[PBEsol] IrAsTe (Pca21): longitudinal wave speed cL in a polycrystal = 5.068 km s⁻¹, polycrystalline shear wave velocity = 2.944 km s⁻¹, ΘD (elastic) = 360.8 K
[PET-OMat-S (machine-learned potential)] ZrPdSi (P63mc): Hill-averaged shear modulus GH = 63.97 GPa, VRH Young's modulus = 166.8 GPa, total energy with respect to the Pnma structure = 129.7 meV atom⁻¹, Hill-averaged Poisson ratio = 0.303, longitudinal wave speed cL in a polycrystal = 5.578 km s⁻¹, polycrystalline shear wave velocity = 2.963 km s⁻¹
[PBEsol+U] Sn2Mn2La (No. 139): magnetic moment = 0.0 μ_B/atom
[r2SCAN] Ti2Ba3O7 (No. 44): V/N = 14 Å^3/atom
[rSCAN] MgGa2SnO6 (R3): hole effective mass mh* harmonically averaged over directions = 1.663 m_e
[vdW-DF3-opt2] Ca4P2ClI (No. 166): theoretical lowest direct band-gap energy E_dir = 1.823 eV
[PET-MAD-S 1.6 (machine-learned potential)] HgFr4P2 (No. 166): ΔEf = -0.4 eV/atom
[PBEsol] Pd3Mo (No. 166): ΘD (elastic) = 325.1 K
[TASK] Li2Ge2Te3 (No. 12): hole effective mass mh* harmonically averaged over directions = 0.115 m_e
[PET-MAD-S 1.6+D3(BJ) (machine-learned potential)] coesite (SiO2), ε_[001] = -1.6%, uniaxial: V/N = 11 Å^3/atom [measured: unstrained SiO2 (C2/c): volume 11.38 Å³/atom (diffraction)]
[TASK] InGa4P4Sb (R3m): hole effective mass mh* harmonically averaged over directions = 0.207 m_e
[HSE06+D3(BJ)] C8H14O4 (P1), -0.5% biaxial strain in the (010) plane (remark: doubtful: the cell may not be fully relaxed): conduction-band effective mass = 5.97 m_e
[r2SCAN] AgIn3N2Se2 (P-4m2): volumetric mass density = 6.318 g cm⁻³, average nearest-neighbor distance = 2.352 Å, lattice parameter a = 3.811 Å, c = 11.55 Å, average N-site bond length (4 nearest neighbors) = 2.212 Å
[WC] Cd2Zn2SeTe3 (Pmm2) (remark: doubtful: it includes the strain energy of another functional's geometry): energy per atom referenced to the Fmm2 atomic arrangement = 2.425 meV atom⁻¹
[r2SCAN] Al3CuNiPdY3 (No. 174): density of electronic states g(E) within roughly 0.2 eV on either side of the Fermi level = 0.692 states/eV per atom
[PBEsol] Mg3Hg2S4Se (No. 160), +4.5% shear, axes [11-20] and [0001]: hole effective mass mh* harmonically averaged over directions = 0.249 m_e, strain-induced change in total energy = 2.230 meV atom⁻¹, shear stress σs = 0.651 GPa
[r2SCAN+SOC] Sc8Si (I4/mmm), on the lattice of Hf8Si: density of electronic states g(E) within roughly 0.2 eV on either side of the Fermi level = 1.588 states/eV per atom
[r2SCAN] Bi2UY (No. 123): ΔEf = -0.8 eV/atom
[PBEsol] CdLa2O4 (No. 64): V/N = 16 Å^3/atom
[AM05] Ni3Sr2 (No. 164): density of electronic states g(E) within roughly 0.2 eV on either side of the Fermi level = 0.881 states/eV per atom
[PBEsol] AuCs3Ge4 (No. 59), +2.4% (001) biaxial strain: V/N = 37 Å^3/atom [measured: unstrained AuCs3Ge4 (Pmmn): volume 35.69 Å³/atom (diffraction)]
[HSE12s] Zn2InSb2 (I4/mmm), +1.2% biaxial strain in the (110) plane: V/N = 26 Å^3/atom
[MACE-MPA-0 (machine-learned potential)] Zn5SrP4 (No. 164): min. optical phonon freq. at Γ (imag. as negative) = -77.21 cm^-1
[PBEsol] TaYO4 (No. 36): static dielectric constant = 29
[HSE06] Pb2HfNbO6 (P4/mmm) (remark: doubtful: it includes the strain energy of another functional's geometry): ΔEf = -2.2 eV/atom
[r2SCAN] SnTi5Si2 (No. 140): ΔEf = -0.6 eV/atom
[r2SCAN+rVV10] Mn4TaTi3 (No. 12): density of electronic states g(E) within roughly 0.4 eV on either side of the Fermi level = 1.076 states/eV per atom, energy per atom referenced to the Pmmm atomic arrangement = -2.506 meV atom⁻¹
[r2SCAN+D3(BJ)] C3H12AlN (R3m), +1.2% biaxial strain in the (11-20) plane (remark: doubtful): hole effective mass mh* harmonically averaged over directions = 3.420 m_e
[LAK] PdAg3PtNb (No. 1): density of electronic states g(E) within roughly 0.4 eV on either side of the Fermi level = 0.570 states/eV per atom
[PET-MAD-S 1.6+D3(BJ) (machine-learned potential)] C12H12S4 (No. 14) (remark: without LO-TO splitting): highest-frequency Γ mode without LO–TO splitting = 3100 cm^-1
[SCAN] RuSe4 (No. 12): density of electronic states g(E) within roughly 0.2 eV on either side of the Fermi level = 0.265 states/eV per atom
[r2SCAN] BaCdMnO4 (Fmm2) (remark: doubtful): conduction-band effective mass = 0.39 m_e